formula, space group, case, functional, remark, enthalpy of formation [eV per atom], lab value
Li2PdI6, I4/mmm, -, GGA-PBE, -, -0.52, -
cadmium germanide Cd₇Ge, P4/mmm, -, r²SCAN, -, 0.10, -
ordered Mg₀.₂Cd₀.₈Te, I-4m2, -, PET-OMat-S (machine-learned potential), -, -0.55, -
HfNb₂C₂Si, P3m1, -, MACE-MPA-0 (machine-learned potential), -, -0.60, -
InSbSe₂Te, R3m, -, LDA, doubtful: it includes the strain energy of another functional's geometry, -0.27, -
NbS2, P42/mnm, -, GGA-PBE, doubtful: it includes the strain energy of another functional's geometry, -0.90, NbS2 (phase not stated): formation enthalpy -356 kJ/mol (298.15 K)
calcium titanium tin oxide CaTi₂SnO₆, P4/mmm, -, MACE-MPA-0+D3(BJ) (machine-learned potential), -, -2.87, -
copper titanium oxide CuTiO₂, R3m, -, SevenNet-0 (machine-learned potential), doubtful: it relaxed to a cell whose proportions differ from the given one's by over 8%, -1.78, -
Pb2BiSbS6, C2/m, -, r2SCAN+rVV10, doubtful: it includes the strain energy of another functional's geometry, -0.37, -
Ga₃PSb₂, C222, -, MACE-MPA-0 (machine-learned potential), -, -0.22, -
Pb3CGe2, I-4m2, -, PBE+D3(BJ)+SOC, doubtful: it includes the strain energy of another functional's geometry, 0.84, -
zirconium tantalum titanium silicide ZrTaTi₂Si₄, Pmmm, -, PET-OMat-S (machine-learned potential), -, -0.45, -
molybdenum antimonide MoSb₂, Pnnm, -, LDA, -, 0.21, -
terbium cobalt phosphide Tb₃Co₄P₄, Pmmm, -, GGA-PBE, -, -1.05, -
europium neodymium cobalt arsenide EuNd₄Co₁₀As₁₀, I4/mmm, -, PBE+U, -, -0.70, -
cesium tantalum vanadium sulfide Cs₂TaVS₆, Fm-3m, -, GGA-PBE, -, -0.81, -
In₂B₃N₃As₂, R3m, -, r²SCAN, doubtful: it includes the strain energy of another functional's geometry, 0.13, -
LaPt2Si, R-3m, -, PW91, -, -1.02, -
tin titanium selenide SnTi₃Se₈, P-4, -, PET-MAD-S 1.6 (machine-learned potential), -, -0.87, -
indium lead rhenium oxide InPb₂ReO₆, Fm-3m, -, SevenNet-l3i5 (machine-learned potential), -, -1.25, -
strontium oxide SrO, P6₃/mmc, P63/mmc starting geometry, MS2, doubtful: it includes the strain energy of another functional's geometry, -2.68, "SrO (Fm-3m): formation enthalpy -592 kJ/mol (298 K, Kubaschewski thermochemical tables)"
barium vanadium osmium oxide Ba₂VOsO₆, P-3m1, -, PBE+U, -, -2.55, -
Tl4Ga4SSe7, P3m1, -, MACE-MPA-0 (machine-learned potential), doubtful: it includes the strain energy of another functional's geometry, -0.34, -
hafnium tantalum aluminum carbide HfTaAl₃C₄, P-6m2, -, AM05, doubtful: it includes the strain energy of another functional's geometry, -0.38, -